First-principles data

In4Se3S (P3m1), P3m1 order with 0% unlike pairs by PBE+D3(BJ) → mass density 5.328 g/cc, average nearest-neighbour interatomic distance 2.627 Å, cell length a 3.993 Å, lattice parameter c 32.87 Å
w-BN (P63mc), +2% uniaxial strain along [0001] by non-SCC DFTB (tight binding) → calculated minimum direct band gap 7.937 eV; vs observed: BN (hexagonal (layered), P63/mmc): smallest direct gap 6.42 eV (film, 300 K, photocurrent excitation spectroscopy)
ordered Zn<sub>0.75</sub>Hg<sub>0.25</sub>S (P3m1) by GGA-PBEsol → m<sub>e</sub>* 0.13 m0
ScIn2GaO6 (R3) by GGA-PBEsol (remark: without LO-TO splitting) → ω<sub>max</sub>(Γ) 623 1/cm
ZrGeO4 (P-4m2) by GW (G₀W₀@PBE) → calculated band gap E<sub>g</sub> 2.01 eV
In2PAs (Fdd2) by GFN1-xTB (tight binding) → mean atomic volume 27.2 Å³/atom
rock-salt lead monoselenide, +3% uniaxial deformation along [110], cell otherwise fixed by rev-vdW-DF2 → lowest Γ-point phonon frequency excluding acoustic modes (imaginary reported as negative) -25.45 1/cm
TiVSi4 (Amm2), +2.4% biaxial strain in the (010) plane by GGA-PBEsol → mean atomic volume 13.7 Å³/atom